Computed values

DFT (r2SCAN) predicts that Pd6ZnBi (P4/mmm) has a V/N of 16 A^3/atom. hybrid DFT (HSE06) gives Zn₄V₂O₉ (zinc vanadium oxide) (P2₁, no. 4) a theoretical Eg of 4.0 eV. DFT (r2SCAN) predicts that Hf3GeO8 (I-42m) (remark: without LO-TO splitting) has an ω_max(Γ) of 771 cm^-1. DFT (r2SCAN) predicts that the (231) surface of Co4Ir (I4/m) has a WF of 4.8 eV. DFT (r2SCAN) predicts that a (111) slab of FeMo₁₇N₃₆ (iron molybdenum nitride) (Cm, no. 8) has an E_surf of 2.2 J m-2. DFT (PBEsol) predicts that Sc₃As₂S (Immm, no. 71) has a compression modulus of 97 GPa. DFT (PBEsol) gives a (311̄) slab of Hf₅Zr₂N₂ (hafnium zirconium nitride) (C2/m, no. 12) an E_surf of 2.0 J m-2. DFT (r2SCAN) predicts that the Ho-Pd-Sn compound HoPdSn (Pnma, no. 62) has a V/N of 22 A^3/atom. As measured, it has a volume of 21.37 Å³/atom (diffraction). DFT (r2SCAN) gives a (010) slab of Hf-Re compound Hf₃Re (Immm, no. 71) an E_surf of 2.1 J m-2. DFT (r2SCAN) predicts that the Nd-Mg-Ir compound Nd₂MgIr₂ (P4/mbm, no. 127) has a formation energy per atom of -0.6 eV atom⁻¹. PBE0 gives Ca₇ZnZr₈B₁₆O₄₈ (R3̄, no. 148) a V/N of 11 A^3/atom. r²SCANh predicts that double perovskite WFeCa₂O₆ has a theoretical Eg of 1.4 eV. DFT (r2SCAN) predicts that a (110) slab of Ga₂TeSe₄ (I4/m, no. 87) has an E_surf of 0.2 J m-2. DFT (r2SCAN) gives Sr2LaGaO5 (Fmmm) a V/N of 15 A^3/atom. DFT (r2SCAN) predicts that the (10-10) surface of LiSrP (P63/mmc) has an ionization potential of 3.2 eV. DFT (r2SCAN) predicts that a (112̄1) slab of Ru₃Zr₃Ge₂B (P6̄2m, no. 189) has an E_surf of 2.0 J m-2. G₀W₀@r²SCAN (with r²SCAN's spin-orbit coupling added) predicts that Ag₂MgTe₂ (silver magnesium telluride) (P3̄m1, no. 164) has a theoretical min. direct gap (G0W0, incl. SOC) of 1.38 eV and a theoretical difference between the direct and fundamental band gaps (G0W0+SOC) of 0.00 eV. the study of doping limits (r²SCAN, against HSE06's band edges) gives Ga7AlAs8 (F-43m) an EC − EF at the n-type doping limit of -0.30 eV and a p-type pinning level E_pin − E_VBM of -0.65 eV. r²SCAN+rVV10 gives Tl₂CdTe₂ (thallium cadmium telluride) (P2₁/c, no. 14) a rigidity modulus of 11 GPa and a tensile modulus of 27 GPa. r²SCAN+rVV10 gives the Rh-Cd compound RhCd₂ (P4/mmm, no. 123) a formation energy per atom of -0.2 eV atom⁻¹. DFT (PBEsol) predicts that Ti₇TaN₈ (titanium tantalum nitride) (Fm3̄m, no. 225) has a net magnetic moment μ of 0.0 μB per atom. DFT (r2SCAN) predicts that a neutral vacancy on the Cu sublattice in BaCu₂Se₂ (barium copper selenide) (I4/mmm, no. 139) has a total magnetic moment change ΔM upon vacancy formation of 0.00 μ_B. DFT (r2SCAN) gives a (170) slab of MgZn₄O₅ (magnesium zinc oxide) (Cmc2₁, no. 36) an E_surf of 1.2 J m-2. DFT (r2SCAN) gives the Ce-Pd-Al compound CePd₂Al (Pnma, no. 62) a Wulff shape elongation of 1.15, a Wulff shape flatness of 1.02, a Wulff area fraction of the main facet family of 25 %, an area-weighted mean surface energy from the Wulff construction of 1.223 J m-2, a formation energy at a particle size of 5 nm of -0.681 eV atom⁻¹ and a sphericity of the equilibrium crystal shape of 0.96.